UAsTe (space group I4/mmm, #139) was studied in LDA (VWN), where its density of states within about 0.2 eV of the Fermi level equals 2.509 states/eV per atom, its spin polarisation near the Fermi level equals 82.04 % and its largest spin moment on one atom equals 1.776 μB. Measurements on UAsTe (I4/mmm) find an ordered moment of 1.59 μB (for U, 4.2 K, neutron powder diffraction).
Bi2InAlSc8N4 (space group Imm2, #44) (ε_biax = +2% in the (001) plane) was studied in DFT-PBEsol, where its density of states within about 0.4 eV of the Fermi level equals 0.495 states/eV per atom, its energy relative to the unstrained cell equals 8.504 meV/atom and its mean in-plane stress, positive in tension equals 4.003 GPa.
copper(II) metavanadate (CuV2O6) (space group P-1, #2) was studied in N12-SX, where its net moment equals 0.1 μB per atom.
Within DFT (LDA), tungsten silicide (WSi2) (space group Pnma, #62) (ε_biax = -1.6% in the (001) plane) is found to have a volume of 14 Å³ per atom. As measured, unstrained WSi2 (I4/mmm) has a volume of 13.48 Å³/atom (diffraction).
inverse Heusler GaFeTi2 (space group F-43m, #216) (+2.4% [111] uniaxial strain) was studied in TM, where its density of states within about 0.2 eV of the Fermi level equals 1.656 states/eV per atom, its mean Fermi velocity equals 1.439 10⁵ m/s, its energy relative to the unstrained cell equals 3.467 meV/atom and its uniaxial stress, positive in tension equals 3.120 GPa.
Within PET-OMat-S (machine-learned potential), Ga5SiTe4 (space group I4/m, #87) is found to have a bulk modulus of 24 GPa.
Within MS-PBEl, SnSTe (space group P3m1, #156) is found to have a calculated band gap of 0.0 eV.
Within DD-r2SCANH, C4H6N4O3S2 (space group P-1) (at 2 GPa) is found to have a calculated smallest direct gap of 5.849 eV.
Within vdW-DF-cx, CaRhO3 (space group Cmcm) is found to have a density of states within about 0.2 eV of the Fermi level of 0.527 states/eV per atom, a spin polarisation near the Fermi level of -26.52 % and a largest spin moment on one atom of 0.498 μB.
Within DFT-PBEsol, In4Co6PdAu (space group P3m1, #156) is found to have a density of states within about 0.4 eV of the Fermi level of 1.212 states/eV per atom, a spin polarisation near the Fermi level of -64.30 % and a largest spin moment on one atom of 1.798 μB.
Within DFT-r2SCAN, Ru4ZrMg2Ge (space group P4/mmm, #123) is found to have a density of 8.548 g/cm³, a mean distance to the nearest neighbour of 2.661 Å, a lattice constant a of 4.381 Å, a lattice constant c of 6.242 Å and a mean distance from the Ru site to its 14 nearest neighbours of 2.869 Å.
VNbTi2O8 (space group P2/m, #10) was studied in DFT-PBEsol, where its energy of formation equals -2.9 eV per atom.
Within rSCAN, NiCo2Zr2 (space group Immm, #71) (ε_biax = +1.6% in the (001) plane) is found to have a density of states within about 0.2 eV of the Fermi level of 1.094 states/eV per atom.
InNbP2O8 (space group C2/m) was studied in DFT-PBEsol, where its median energy of the optical transitions equals 6.024 eV.
Within MGGAC, ZnCdMg2Te4 (space group Cm, #8) is found to have a calculated smallest direct gap of 2.734 eV.
Within BEEF-vdW, TaTiRuO6 (space group P42nm, #102) is found to have a density of states within about 0.4 eV of the Fermi level of 0.316 states/eV per atom, a spin polarisation near the Fermi level of -69.43 % and a largest spin moment on one atom of 0.775 μB.